DFT results

Formula, Symmetry, System, Functional, Remark, Result, lab value
β-TiAl2O5, "Cmcm, orthorhombic", "Ru_Al center, 1 of 12 replaced", B3PW91, -, computed largest spacing between adjacent energy levels near the Fermi level 2.603 eV; computed E_LUMO − E_HOMO 2.603 eV; net spin magnetic moment per cell 1 μB; largest on-site spin moment 0.814 μB, -
fergusonite NbLaO4, -, -, HSE, -, computed largest spacing between adjacent energy levels near the Fermi level 5.464 eV; computed E_LUMO − E_HOMO 5.464 eV, "band gap 4.35 eV (monoclinic fergusonite, powder, UV-vis diffuse reflectance)"
Ni3Rb2S4, "Fmmm, orthorhombic", "Va_S⁰ center, 36-atom supercell", HSE, -, computed largest spacing between adjacent energy levels near the Fermi level 1.729 eV; computed E_LUMO − E_HOMO 1.729 eV, -
Mo2NbSe6, -, two-dimensional crystal, HSE06+SOC, -, computed largest spacing between adjacent energy levels near the Fermi level 0.775 eV; computed E_LUMO − E_HOMO 0.514 eV; largest on-site spin moment 0.492 μB; magnitude of the largest atomic orbital magnetic moment 0.016 μB, -
SnRhAgS4, "Imma, orthorhombic", "Va_Rh⁰ center, 28-atom supercell", HSE, "doubtful: a missing or small moment may come from starting with too little spin, or none", computed largest spacing between adjacent energy levels near the Fermi level 1.387 eV; computed E_LUMO − E_HOMO 0.000 eV, -
SnSi7Ge8, "Amm2, orthorhombic", -, LDA, -, computed largest spacing between adjacent energy levels near the Fermi level 0.373 eV; computed E_LUMO − E_HOMO 0.373 eV, -
HgCd5MgTe7, "P1, triclinic", "Hg_Cd⁰ center (site 2 of 5), 28-atom supercell", evGW0@r2SCAN, -, computed largest spacing between adjacent energy levels near the Fermi level 1.300 eV; computed E_LUMO − E_HOMO 1.300 eV, -
In6Ga2PtO8, Fm-3m, -, LC-ωPBE, -, computed largest spacing between adjacent energy levels near the Fermi level 6.137 eV; computed E_LUMO − E_HOMO 6.137 eV, -
Hf2SSe3, P3m1, -, r2SCAN+D3(BJ), -, computed largest spacing between adjacent energy levels near the Fermi level 0.801 eV; computed E_LUMO − E_HOMO 0.801 eV, "Hf2SSe3 (alloy, P-3m1): band gap 1.35 eV (300 K, optical absorption edge)"
InZn2AgS4, "I-42m, tetragonal", "Hg_Zn center, 1 of 10 replaced", evGW0@PBEsol, -, computed largest spacing between adjacent energy levels near the Fermi level 1.680 eV; computed E_LUMO − E_HOMO 1.680 eV, undoped Ag0.5In0.5ZnS2 (alloy): optical gap 1.95 eV (solid solution of ZnS and AgInS2)
RbPbAs, P63mc, "neutral As vacancy, 24-atom cell", HSE, "doubtful: the cell, or its vacuum, may be too small for this result", computed largest spacing between adjacent energy levels near the Fermi level 0.412 eV, -
WBaO4, "C2/c, monoclinic", "Se_W center, 1 of 4 replaced", HSE, -, computed largest spacing between adjacent energy levels near the Fermi level 6.506 eV; computed E_LUMO − E_HOMO 6.506 eV, -
TaInBaO5, "C2/c, monoclinic", "Va_Ba⁰ center, 32-atom supercell", DD-RSH-CAM, doubtful, computed largest spacing between adjacent energy levels near the Fermi level 3.794 eV, -
wurtzite-stannite HgCu2GeS4, -, "Sn_Ge center, 1 of 4 replaced", HSE, -, computed largest spacing between adjacent energy levels near the Fermi level 1.129 eV; computed E_LUMO − E_HOMO 1.129 eV, "undoped HgCu2GeS4 (high-temperature orthorhombic, Pmn21): band gap 1.6 eV"
NaY3SiS7, P63, "neutral Na interstitial, 24-atom cell", PBEsol+SOC, "doubtful: the moment doesn't fit the electron count, so bands are partly filled on this k-mesh", computed largest spacing between adjacent energy levels near the Fermi level 1.809 eV; computed E_LUMO − E_HOMO 0.000 eV, -
Hf2ZrGeO8, I-42m, -, HSE, -, computed largest spacing between adjacent energy levels near the Fermi level 6.032 eV; computed E_LUMO − E_HOMO 6.032 eV, -